* cubic KBi$_{2}$ (#227), $\mathrm{Ag_{Bi}}$ defect, 1 out of 16: r2SCAN (remark: doubtful: the k-mesh, or the interpolation on it, may be too coarse) density of states within about 0.4 eV of the Fermi level 0.273 states/eV per atom
* orthorhombic Na$_{4}$ZnCdS$_{4}$(001) surface (#23), 21.8-Å-thick slab: r2SCAN mean distance to the nearest neighbour 2.549 Å, distance between the film's outermost nuclei 19.31 Å, shortest distance between two atoms 2.375 Å
* orthorhombic magnesium germanium nitride(100) surface, 5.5-Å-thick slab: LDA surface energy 1.82 J/m2
* hexagonal tungsten mononitride (WN) (#186), (10$\bar{1}$0) surface plane, 7.5-Å-thick slab: PBEsol mean distance to the nearest neighbour 1.968 Å, distance between the film's outermost nuclei 5.931 Å, shortest distance between two atoms 1.912 Å
* monoclinic Co$_{2}$SbAsS$_{2}$ (#4): PBE (remark: doubtful) mean electron mass 3.37 m_e
* Pd2GeSi (Pmn21): MACE-MPA-0 (machine-learned potential) volume 15.5 Å³/atom
* tetragonal SnSi$_{4}$C$_{5}$ (#119), $\mathrm{Si_{C}}^{×}$ defect (site 2 of 3), 50-atom supercell, referenced to the pure elements: PET-MAD-S 1.6 (machine-learned potential) defect formation energy 3.73 eV
* zinc-blende cadmium selenide: HSEsol calculated widest gap near the Fermi level 1.351 eV, calculated gap between filled and empty levels 1.351 eV; vs measured: band gap = 1.7 eV (sphalerite, 300 K, direct)
* monoclinic MgCd$_{3}$ZnTe$_{5}$ (#8), $\mathrm{Cl_{Te}}$ defect (next to 1 Cd and 3 Mg), 1 out of 15: PBEsol substitution energy 0.11 eV
* orthorhombic MgZnO$_{2}$ (#31), $\mathrm{Zn_{i}}^{×}$ defect, simulation box of 32 atoms: PBE largest shift of a host atom 1.073 Å
* hexagonal FeBC (#186): PBE volume 8.1 Å³/atom
* body-centered cubic tungsten: PBE lattice constant a 3.182 Å, density 18.96 g/cm³, mean distance to the nearest neighbour 2.755 Å, shortest distance between two atoms 2.755 Å; vs measured: a = 3.16 Å (bcc, pyrolytic deposit), density = 19.3 g/cm³ (bulk)
* monoclinic InAlO$_{3}$ (#9): PBE volume 15.4 Å³/atom
* 1T-hafnium diselenide (#164), 2D sheet, 4-layer stack: HSE06@PBE calculated smallest direct gap 2.382 eV; vs measured: bulk HfSe2 (1T, P-3m1): smallest direct gap = 2.02 eV (reflectivity)
* TiNbO4 (P-421m), (100) surface, 9.5 Å film: PBE calculated smallest direct gap 0.265 eV
* orthorhombic TiNiGe$_{2}$ (#31): PET-OMat-S (machine-learned potential) bulk modulus 112 GPa
* rhombohedral Hg$_{4}$ZnS$_{5}$(11$\bar{2}$0) surface (#160), 6.2-Å-thick slab: HSE06+D4 electron affinity 4.38 eV
* In3GaAl4P6As2 (Pm): HSE06@PBE calculated band gap 1.63 eV
* monoclinic YCN(010) surface (#12), 3.7-Å-thick slab: r2SCAN ionization energy 4.31 eV
* tetragonal YCuAs$_{2}$(100) surface (#129), 5.8-Å-thick slab: r2SCAN (remark: doubtful: it includes the strain energy of another functional's geometry) surface energy 1.29 J/m2
* orthorhombic Ti$_{5}$C$_{2}$N$_{3}$(010) surface (#71), 6.4-Å-thick slab: PBE work function 3.33 eV
* monoclinic WMoS$_{4}$ (#12), 2D sheet, 2-layer stack: vdW-DF-cx cleavage energy 0.46 J/m2
* FeB-type titanium monoboride(001) surface, 9.1-Å-thick slab: PBE work function 3.66 eV
* Zr2Ti3N5 (R-3m), neutral Ti vacancy (site 1 of 2), 40-atom cell, from the pure elements: PET-MAD-S 1.6 (machine-learned potential) defect formation energy 3.54 eV
* trigonal HfZr$_{2}$CN$_{2}$ (#156), $\mathrm{P_{C}}$ defect, dopant: P, 25%: PBE density of states within about 0.4 eV of the Fermi level 0.302 states/eV per atom
* orthorhombic GeSi$_{3}$ (#31): HSE06@PBE calculated smallest direct gap 0.944 eV
* BaSrSi4 (I-4m2), (100) surface, 9.0 Å film: WC work function 2.53 eV
* trigonal Ba$_{3}$P (#162), $\mathrm{K_{Ba}}$ defect, 1 out of 18: PBEsol substitution energy 0.50 eV
* trigonal indium antimonide (InSb) (#156), $\mathrm{Al_{In}}$ defect, 1 out of 18: PBE lattice constant a 4.665 Å, lattice constant c 7.683 Å, mean distance from the doped site to its 4 nearest neighbours 2.735 Å, change in volume per atom -1.048 %
* tetragonal V$_{2}$CN(110) surface (#123), 4.1-Å-thick slab: PBEsol (remark: doubtful: it includes the strain energy of another functional's geometry) surface energy 1.56 J/m2
* rhombohedral In$_{2}$SeS (#160), 2D sheet, 3-layer stack: LDA (remark: doubtful) ionization energy 5.97 eV
* orthorhombic NaScCl$_{4}$ (#60), $\mathrm{Br_{Cl}}$ defect (next to 1 Sc), 1 out of 16: PBE lattice constant a 6.388 Å, lattice constant b 15.68 Å, lattice constant c 6.428 Å, mean distance from the doped site to its nearest neighbour 2.566 Å, change in volume per atom 1.345 %